Computed values

compound, space group, system, method, remark, work function [eV], experiment
ordered Hf₀.₂Zr₀.₈N(010) surface, "Immm, orthorhombic", 9.1 Å thin film, vdW-DF, -, 1.98, -
FeCoNi₂(110) surface, "Pmmm, orthorhombic", 8.0 Å thin film, DFT (PBE), -, 5.08, -
clinosafflorite (CoAs₂), -, "(001) surface, 5.3 Å thin film", DFT (PBE), -, 4.31, -
TaSe₂, "P6₃/mmc, hexagonal", "2D slab, 2L", r2SCAN meta-GGA, -, 5.53, "TaSe2 (P63/mmc): work function = 5.5 eV (film, 4 layers, in-situ ultraviolet photoemission)"
ordered W₀.₅Mo₀.₅(001) surface, "P2₁/m, monoclinic", 10.4 Å thin film, DFT-LDA, -, 4.37, -
TiMoC(11-20) surface, "P3m1, trigonal", 7.5 Å thin film, DFT-LDA, -, 3.84, -
AlSb(100) surface, "Cmcm, orthorhombic", 10.9 Å thin film, DFT-LDA, -, 4.71, "AlSb (zincblende, F-43m): work function = 4.86 eV"
ordered ZrS₀.₅SeTe₀.₅, "Pm, monoclinic", "2D slab, 2L", PBE+D3(BJ), doubtful, 5.07, -
ordered W₀.₅Mo₀.₅O₂(010) surface, "Cmmm, orthorhombic", 14.0 Å thin film, DFT (PBE), -, 5.33, -
ordered NiGe₀.₅Si₀.₅(100) surface, "Pmn2₁, orthorhombic", 10.1 Å thin film, DFT (PBE), -, 4.79, -
HfZr₂N₃(001) surface, "Immm, orthorhombic", 14.4 Å thin film, DFT (PBEsol), -, 2.91, -
Mn₂Fe₂Co(100) surface, "C2/m, monoclinic", 11.5 Å thin film, DFT (PBEsol), -, 4.16, -
B20 CoSi, P213, "(001) surface, 4.4 Å film", WC, -, 4.56, CoSi (P213): work function = 4.87 eV (polycrystal)
HfTe2, P-3m1, "sheet, 2 layers", optB88-vdW, -, 4.96, -
HfTiS4, Cmmm, "(010) surface, 4.2 Å film", rSCAN, -, 6.16, -
Mo₃InTe₃(0001) surface, "P6₃/m, hexagonal", 6.8 Å thin film, DFT (PBEsol), -, 4.34, -
TiS₂, "P-3m1, trigonal", "2D slab, 1 ML", PBE+D3(BJ), -, 5.71, -
CdO, Fm-3m, "(001) surface, 9.4 Å film", BLYP, doubtful, 4.74, -
Co₃Al₈(100) surface, "C2/m, monoclinic", 12.1 Å thin film, r2SCAN meta-GGA, -, 4.10, -
In₂GaTe₄, "P3m1, trigonal", "2D slab, 2L", PBE+rVV10L, doubtful, 4.05, -
WSeTe, -, "Nb_W in a sheet, sublattice concentration 1/12", DFT (PBEsol), doubtful, 5.42, -
ordered Ga₀.₅Al₀.₅N, -, "slab cut parallel to the (110) plane, ~8 Å slab cut parallel to {100} of the cubic parent structure, with Y occupying the outermost Al sites", DFT (PBEsol), doubtful, 1.97, -
Sb2SeTe2, -, "neutral Sb vacancy (next to 3 Se and 3 Te) in a sheet, 35-atom cell", DFT (PBEsol), doubtful, 5.52, -
W₂Mo(110) surface, "Cmme, orthorhombic", 3.8 Å thin film, r2SCAN meta-GGA, -, 4.17, -